Calculated properties

PBEsol run on ordered Mg0.5Cd0.5S0.5Te0.25Se0.25 in No. 6 finished: median optical transition energy = 5.260 eV
r2SCAN run on Na2BeGeO4 in No. 82 finished: Debye temperature from elastic constants = 534.4 K
LDA run on hafnium molybdenum sulfide (HfMo2S8) in No. 12 finished: DOS near E_F (about ±0.4 eV) = 0.259 states/eV per atom
r2SCAN run on niobium molybdenum iridium oxide (Nb2MoIrO8) in No. 44 finished: volume = 11.4 A^3/atom
LDA run on GePbC2 in No. 156, at 4 GPa finished: volume = 14.4 A^3/atom
PBEsol run on intermetallic Y3FeAl5 in No. 189 (remark: not the ground state) finished: ρ = 4.290 g/cm^3, average nearest-neighbor distance = 2.719 Å, a = 6.910 Å, cell length c = 4.282 Å, average first-shell bond length around the Al site = 2.962 Å
r2SCAN run on Pd2MnGa in Fm-3m, on the lattice of Co2MnGa finished: DOS near E_F (about ±0.2 eV) = 0.385 states/eV per atom, average v_F = 7.232 10⁵ m/s, spin polarization near the Fermi level = -21.26 %, C11 = 460.8 GPa, C12 = 464.6 GPa, C44 = 210.9 GPa
HSE06 run on Ru2HfGe2 in I4/mmm finished: theoretical band gap = 0.00 eV
PBE0 run on intermetallic YCoZn4 in No. 216, at 5 GPa finished: theoretical band gap = 0.65 eV
PBE0 run on NiBaSe2O8 in No. 148 finished: magnetic moment = 0.17 μB per atom
r2SCANh run on nitrogen in No. 2, uniaxial ε_[010] = +1.5%, ε_⊥ = 0 finished: theoretical band gap = 8.44 eV [experimental value: N2 (Pa-3): optical gap = 8.5 eV (film, 6 K, VUV absorption)]
HSE12s run on InO in Immm finished: theoretical lowest direct bandgap = 1.798 eV, harmonic average of the effective mass of holes over crystal directions = 0.306 m_e
PBEsol+SOC run on Sc4RuCo in P4/mmm finished: DOS near E_F (about ±0.2 eV) = 0.710 states/eV per atom, highest spin moment of any atom = 0.682 Bohr magnetons, maximum absolute m_orb over all atomic sites = 0.034 Bohr magnetons
PBE0@PBE run on ordered In1.5Al0.5O3 in No. 146, at 9 GPa finished: theoretical band gap = 4.34 eV
PBEsol run on copper nickel cobalt oxide (CuNiCo2O4) in No. 10 finished: volume = 9.5 A^3/atom
HSE06 run on Fe3Al in Fm-3m (remark: doubtful: the run may have ended in a false, metastable or unconverged electronic or spin state) finished: magnetic moment = 2.04 μB per atom [experimental value: saturation moment per atom = 1.3 μB]